crystal, space group, case, theory, remark, result, measured
MnFe3PdPt5, Pmm2, -, DFT-r2SCAN, not the ground state, magnetization M 1.6 Bohr magnetons per atom, -
MgHfCo2, Fm-3m, -, DFT (LDA), -, average DOS within approximately ±0.2 eV of the Fermi level 0.363 states/eV per atom; average vF 3.537 10⁵ m/s, -
LiLu2RuO6, C2/m, on the lattice of LiLa2RuO6, PBEsol+DMFT, -, max. long-lived d moment (PM state) 2.367 μB; max. instantaneous d moment 2.680 μB, -
BaCF, No. 12, +4.5% [100]/[010] shear strain, r²SCANh, -, calculated electronic band gap 4.3 eV, -
FeCo2Rh, No. 139, -, DFT-HSE06, "doubtful: the run may have ended in a false, metastable or unconverged electronic or spin state", magnetization M 2.1 Bohr magnetons per atom, -
Fe2AlB2 MAB phase, -, up-up-down spin configuration, DFT-r2SCAN, -, average DOS within approximately ±0.4 eV of the Fermi level 0.392 states/eV per atom; spin polarisation in the vicinity of the Fermi level 8.60 %; largest local magnetic moment (spin contribution) 1.681 μB, "Fe2AlB2 (Cmmm): ordered moment = 1.22 μB (for Fe, 5 K, SQUID saturation magnetization per Fe atom)"
BC8 Si, -, "ε_[110] = +3%, uniaxial", spline MEAM (force field), -, volume per atom 17 A^3/atom, unstrained Si (Ia-3): volume = 18.26 Å³/atom (diffraction)
MgHg2Zn3Te6, No. 25, 3 GPa, DFT-r2SCAN, -, CBM effective mass 0.10 m₀, -
SnHg3S4, No. 215, -, BLYP, -, harmonic average of the effective mass of holes over crystal directions 0.962 m₀; shear modulus (VRH average) 6.28 GPa; VRH Young's modulus 17.84 GPa; elastic stiffness coefficient c11 46.49 GPa; elastic stiffness coefficient c12 32.78 GPa, -
Zr2AlB, R-3m, -, PBEsol+SOC, -, average DOS within approximately ±0.2 eV of the Fermi level 0.586 states/eV per atom; average vF 3.824 10⁵ m/s, -
SrCa3Po4, No. 221, "(110) biaxial strain, ε = +1%", DFT-r2SCAN, -, volume per atom 37 A^3/atom, -
LiHfIrSi, No. 216, -, MACE-MPA-0 (machine-learned potential), -, bulk modulus 208 GPa, -
ScCuTe2, No. 166, -, r²SCAN+rVV10, -, formation energy from the elements -0.8 eV/atom, -
V2C, No. 62, -, DFT-r2SCAN, -, formation energy from the elements -0.6 eV/atom, V2C (phase not stated): formation enthalpy = -147.4 kJ/mol
SrCu2PbSb2, No. 164, -, DFT (LDA), -, elastic stiffness coefficient c33 70.13 GPa; elastic stiffness coefficient c44 37.47 GPa; Poisson's ratio νH in the Hill approximation 0.279; longitudinal wave velocity of the polycrystalline aggregate 3.749 km s⁻¹; shear sound speed (polycrystalline) 2.075 km s⁻¹; θD from elastic constants 238.9 K, -
TiV4W, No. 216, -, DFT-HSE06, -, calculated electronic band gap 0.0 eV, -